Computed values

* Au2O3 (space group Fdd2), (010) surface, 9.6 Å film: GGA-PBEsol theoretical band gap 0.20 eV
* orthorhombic Zr2Sc4VTe2 (space group Amm2): DFT-LDA theoretical band gap 0.00 eV
* orthorhombic GaSc2BN4 (space group Aem2): DFT-LDA theoretical band gap 1.41 eV
* rhombohedral BiSbTe3 (space group R3m), 2D sheet, number of layers: 1: PBE+D3(BJ) theoretical band gap 0.83 eV
* α-quartz silica, (0001) slab, 7.4 Å slab: HSEsol theoretical band gap 5.09 eV; vs measured: bulk SiO2 (quartz, P3121): band gap 9.0 eV (approximate)
* baddeleyite-type titanium dioxide (space group P21/c), (010) slab, 7.3 Å slab: GGA-PBEsol theoretical band gap 1.90 eV; vs measured: bulk TiO2 (phase not stated): band gap 3.0 eV (298 K)
* alpha-cristobalite germanium dioxide: HSE03 theoretical band gap 4.83 eV; vs measured: GeO2 (rutile, P42/mnm): band gap 4.6 eV (single crystal, spectroscopic ellipsometry)
* tetragonal ordered GaP0.5As0.5 (space group P-4m2), (100) slab, 9.8 Å slab: GGA-PBEsol theoretical band gap 0.69 eV; vs measured: bulk GaP0.5As0.5 (alloy, F-43m): band gap 2.0 eV (300 K)
* 3C-SiC (space group F-43m): PBE0 theoretical band gap 2.97 eV; vs measured: band gap 2.23 eV (3C, 300 K)
* ZrW3Te8 (space group Pm): rVV10 theoretical band gap 0.00 eV
* tetragonal In2AlAs3 (space group I-4m2), (100) slab, 10.5 Å slab: GGA-PBE theoretical band gap 0.81 eV
* monoclinic MgCdZn2O4 (space group Cm), (010) slab, 8.3 Å slab: GGA-PBEsol theoretical band gap 1.31 eV
* zinc blende ZnS, (110) slab, 3.9 Å slab: r²SCAN theoretical band gap 3.29 eV; vs measured: bulk ZnS (cubic, F-43m): band gap 3.68 eV (298 K)
* K4Br3Cl (space group Pm-3m): HSE03 theoretical band gap 5.60 eV
* antifluorite lithium sulfide (space group Fm-3m), (111) slab, 13.2 Å slab: revPBE+D3(BJ) theoretical band gap 3.79 eV
* rhombohedral GeSb2Se4 (space group R3m): rev-vdW-DF2 theoretical band gap 0.29 eV
* orthorhombic HfTiGe2O8 (space group Immm): PBE+U theoretical band gap 1.60 eV
* monoclinic TaMoSe4 (space group Cm), 2D sheet, N = 3 layers: r²SCAN theoretical band gap 0.00 eV
* δ-AuSn (space group P63/mmc), (10-10) slab, 18.8 Å slab: r²SCAN theoretical band gap 0.00 eV; vs measured: bulk AuSn (B8_1, P63/mmc): band gap 0 eV (a metal, no gap)
* monoclinic Y2Sc3AlN6 (space group C2/m), (010) slab, 14.6 Å slab: B3LYP theoretical band gap 1.84 eV
* calcite CaCO3 (space group R-3c): r²SCAN theoretical band gap 5.76 eV
* monoclinic NbWSi4 (space group C2/m), (100) slab, 16.0 Å slab: DFT-LDA theoretical band gap 0.00 eV
* monoclinic Hg2GeSe4 (space group C2): PBE0 theoretical band gap 1.97 eV; vs measured: Hg2GeSe4 (low-temperature tetragonal, I-4): band gap 1.17 eV
* trigonal Ag2Cr3SeS5Te (space group P3): rev-vdW-DF2 theoretical band gap 0.00 eV
* tetragonal lanthanum oxytelluride (space group I4/mmm): HSE06+D3(BJ) theoretical band gap 2.91 eV
* orthorhombic Cu2TeS2Se2 (space group Fmm2), 2D sheet, N = 2 layers: PBE+D3(BJ) theoretical band gap 0.00 eV
* monoclinic Sb4Se2STe3 (space group C2/m): HSE (remark: doubtful: the step to a band edge, which was taken from another method's bands, may not hold here) theoretical band gap 0.00 eV
* orthorhombic Al3AsN2 (space group Cmc21): DFT-LDA theoretical band gap 1.89 eV
* GaAlO3 (space group R3m): LDA+SOC theoretical band gap 1.91 eV; vs measured: GaAlO3 (alloy, R-3c): band gap 6.45 eV (film, XPS energy-loss onset)
* orthorhombic AlBN2 (space group Pmc21), (010) slab, 5.0 Å slab: r²SCAN theoretical band gap 2.67 eV
* hexagonal indium monosulfide (space group P63/mmc), 2D sheet, N = 2 layers: HSE06@PBE theoretical band gap 2.09 eV; vs measured: bulk InS (β, orthorhombic, Pnnm): band gap 2.07 eV (indirect)
* ScCoTe (space group F-43m), (110) surface, 10.7 Å film: GGA-PBE theoretical band gap 0.15 eV